Computed values

According to PET-MAD-S 1.6+D3(BJ) (machine-learned potential), Ba₂ZnSeO₆ (space group Fm-3m, #225) (+1.2% biaxial strain in the (001) plane) has a cell volume per atom of 12.6 Å^3/atom.
According to HSE06, Zr₃ScAu₄ intermetallic (space group I4mm, #107) has a cell volume per atom of 19.8 Å^3/atom.
At the HSE06 level, SrPdAg₄ intermetallic (space group P-6m2, #187) shows a cell volume per atom of 21.4 Å^3/atom.
According to LDA, Ga₂Al₂N₃As (space group P3m1, #156) (at 5 GPa) has a cell volume per atom of 12.5 Å^3/atom.
At the MS-B86bl level, barium copper indium silicide (BaCuInSi₂) (space group I-4m2, #119) shows a cell volume per atom of 21.7 Å^3/atom.
According to PBEsol, TaCr₂SiC₄ (space group P3m1, #156) (at 4.5 GPa) has a cell volume per atom of 11.1 Å^3/atom.
At the r2SCAN level, yttrium oxytelluride (Y₂O₂Te) (space group I4/mmm, #139) (at 10 GPa) shows a cell volume per atom of 17.4 Å^3/atom.
At the PBEsol level, GeSi3 (space group P2/m) shows a cell volume per atom of 20.6 Å^3/atom.
According to vdW-DF-cx, cadmium iron silicide (Cd₂Fe₃Si) (space group R-3m, #166) (+2.4% biaxial strain in the (0001) plane) has a cell volume per atom of 14.3 Å^3/atom.
At the MACE-MPA-0 (machine-learned potential) level, epsilon-Ag₃Sn (space group Pmmn, #59) (+2% biaxial strain in the (001) plane) shows a cell volume per atom of 19.8 Å^3/atom. Measurements on unstrained Ag3Sn (Pmmn) find a volume of 18.49 Å³/atom (diffraction).
At the r2SCAN level, VWRhAg intermetallic (space group Pmmm, #47) shows a cell volume per atom of 14.7 Å^3/atom.
At the HSE06 level, NiAs-type SnCu (space group P6₃/mmc, #194) (-1.2% biaxial strain in the (10-10) plane) shows a cell volume per atom of 18.7 Å^3/atom. As measured, unstrained SnCu (P63/mmc) has a volume of 19.33 Å³/atom (diffraction).
According to PBEsol, AgAu₂TeSe₃I (space group Cm, #8) has a cell volume per atom of 26.9 Å^3/atom.
According to GFN1-xTB (tight binding), ordered Ga₀.₇₅Al₀.₂₅P (space group P3m1, #156) has a cell volume per atom of 22.2 Å^3/atom.
According to PET-MAD-S 1.6 (machine-learned potential), TiNbSiGe (space group Pmm2, #25) (remark: doubtful: it relaxed to a cell whose proportions differ from the given one's by over 8%) has a cell volume per atom of 16.1 Å^3/atom.
According to r2SCAN, In6WO12 (space group R-3) (-3.6% uniaxial strain along [0001]) has a cell volume per atom of 12.2 Å^3/atom. Experiment gives unstrained In6WO12 (R-3) a volume of 12.19 Å³/atom (diffraction).